Computed values

hafnium titanium oxide (Hf3TiO8) [P-4m2]
functional: DFT-HSE06
calculated smallest direct gap: 3.792 eV

α-Si3N4 [P31c], +1.2% biaxial strain in the (0001) plane
functional: GFN1-xTB (tight binding)
calculated smallest direct gap: 4.617 eV
experiment: unstrained Si3N4 (P31c): optical gap = 5.6 eV (powder, diffuse reflectance edge)

tin silicide (Sn3Si2) [Cm], -3% biaxial strain parallel to (001)
functional: B3LYP
calculated smallest direct gap: 1.111 eV

hexagonal GST147
functional: PBE0
remark: doubtful: the step to a band edge, which was taken from another method's bands, may not hold here
calculated smallest direct gap: 0.824 eV

Cs2SrV4O12 [P4/mmm], at 6 GPa
functional: DFT (LDA)
calculated smallest direct gap: 2.629 eV

LiBiZr2Se6 [Pmm2]
functional: GLLB-SC
calculated smallest direct gap: 1.710 eV

trigonal elemental selenium [P3221], +0.5% biaxial strain parallel to (0001)
functional: r2SCAN+rVV10
calculated smallest direct gap: 1.252 eV
experiment: unstrained Se (P3221): smallest direct gap = 1.95 eV (at an unstated temperature)

SnWO5 [Pm]
functional: HSE06@PBE
calculated smallest direct gap: 2.696 eV